Calculations on Fe$_{3}$Ga$_{2}$ [R-3m, rhombohedral] with r2SCAN yield a net magnetic moment μ of 1.30 Bohr magnetons per atom.

With HSE06+D3(BJ), we obtain for a two-dimensional (2D) nanosheet of Na$_{2}$ZrCl$_{6}$ [R-3, rhombohedral] (1 ML) a m$_{e}$* of 2.46 m₀.

With PBEsol, we obtain for a bismuth-on-aluminum substitution (site 1 of 2) in D022 VAl$_{3}$ [I4/mmm, tetragonal] (site fraction 1/27) a ΔE$_{sub}$ of 2.91 eV.

Calculations on a thin (001)-oriented layer of Fe$_{4}$Co$_{3}$ (around 10 Å thick, {100} surface in the parent cubic setting, substitutional Mn on the outermost Fe sites) with HSE06 yield a D(E) averaged from about 0.2 eV below to about 0.2 eV above E$_{F}$ of 0.126 states/eV per atom, a spin polarisation in the vicinity of the Fermi level of 76.99 % and a maximum local spin moment of 4.002 Bohr magnetons.

In the lab, Li6UO6 (R-3m) shows a volume of 11.35 Å³/atom (diffraction). Calculations on Li$_{6}$UO$_{6}$ [R-3m, rhombohedral] with r2SCAN yield a mean atomic volume of 11.4 Å^3/atom.

Calculations on a neutral bromine-site vacancy in Cs$_{2}$CuAuCl$_{2}$Br$_{4}$ [I4/mmm, tetragonal] (periodic cell with 30 atoms) with PBEsol yield a computed widest band gap in the vicinity of the Fermi level of 1.433 eV and a computed E$_{gap}$ (HOMO-LUMO) of 0.238 eV.

Calculations on Mg8Cu5AuGe2 [C2/m] with r2SCAN yield a D(E) averaged from about 0.4 eV below to about 0.4 eV above E$_{F}$ of 0.268 states/eV per atom and a formation energy referenced to the R-3m phases of Mg$_{4}$Au$_{3}$Ge and Mg$_{4}$Cu$_{3}$Ge of -7.353 meV per atom.

Calculations on a neutral S vacancy (site 2 of 3) in Pb2Sn4S3Se3 [P3m1] (36-atom cell) with PBEsol yield an average outward movement of the atoms coordinating the defect site of -0.092 Å and a displacement d$_{max}$ of the most displaced host atom of 0.144 Å.

Calculations on the (101) surface of MgPd5Ag4 [P4/mmm] (6.2 Å film) with HSE06 yield a D(E) averaged from about 0.2 eV below to about 0.2 eV above E$_{F}$ of 0.189 states/eV per atom.

With optB86b-vdW, we obtain for a two-dimensional (2D) nanosheet of RhPCl$_{2}$ [P3m1, trigonal] (1 ML) (remark: doubtful: it includes the strain energy of another functional's geometry) a formation energy from the elements of -0.82 eV atom⁻¹.

With r2SCAN, we obtain for Sc$_{3}$AlTe$_{6}$ [R-3, rhombohedral] a formation energy from the elements of -1.17 eV atom⁻¹.

Calculations on Sc$_{5}$Sb$_{2}$P$_{2}$Se [C2/m, monoclinic] with r2SCAN yield a formation energy from the elements of -1.47 eV atom⁻¹.

With WC, we obtain for HfZrTa$_{2}$Ge$_{2}$ [I4mm, tetragonal] a D(E) averaged from about 0.4 eV below to about 0.4 eV above E$_{F}$ of 0.493 states/eV per atom.

Calculations on a cadmium-on-gold substitution in L10 AuCu (site fraction 1/16) with LDA yield a D(E) averaged from about 0.4 eV below to about 0.4 eV above E$_{F}$ of 0.289 states/eV per atom.

With PBEsol, we obtain for a (110) slab of Ba$_{4}$Bi$_{2}$S [C2/m, monoclinic] (thickness t = 8.9 Å) an electron affinity of 2.21 eV.

With PBEsol+SOC, we obtain for a two-dimensional (2D) nanosheet of OsO$_{2}$Cl$_{2}$ a work function φ of 6.95 eV.

With optB88-vdW, we obtain for a (11-20) slab of CoAuIn$_{3}$ [P3m1, trigonal] (thickness t = 6.7 Å) a D(E) averaged from about 0.2 eV below to about 0.2 eV above E$_{F}$ of 0.653 states/eV per atom.

With SOGGA, we obtain for a cobalt-on-nickel substitution (site 3 of 3) in Pt$_{4}$PdNi$_{3}$Ge$_{8}$ [Cm, monoclinic] (site fraction 1/6) a D(E) averaged from about 0.4 eV below to about 0.4 eV above E$_{F}$ of 0.305 states/eV per atom.

Calculations on neutral interstitial aluminum in TiAgAl$_{3}$ [R3m, rhombohedral] (periodic cell with 35 atoms) with r2SCAN yield a displacement d$_{max}$ of the most displaced host atom of 0.839 Å.

With r2SCAN, we obtain for ordered AlP$_{0.4}$As$_{0.6}$ [C2, monoclinic] a mean atomic volume of 21.9 Å^3/atom.

Calculations on the (0001) surface of VRh3 [P63/mmc] (8.5 Å film) with LDA (remark: doubtful: it includes the strain energy of another functional's geometry) yield a surface formation energy of 2.95 J/m².

With PBEsol, we obtain for the (11-20) surface of MgPt2Ga [P63/mmc] (10.6 Å film) a work function φ of 4.67 eV.

With LDA (VWN), we obtain for MnRh2Ga [Fm-3m] a D(E) averaged from about 0.4 eV below to about 0.4 eV above E$_{F}$ of 0.634 states/eV per atom, a spin polarisation in the vicinity of the Fermi level of 76.73 % and a maximum local spin moment of 3.378 Bohr magnetons.

Calculations on ordered Ta$_{0.5}$Nb$_{0.5}$C [P-6m2, hexagonal] with LDA (remark: doubtful) yield a D(E) averaged from about 0.4 eV below to about 0.4 eV above E$_{F}$ of 0.393 states/eV per atom.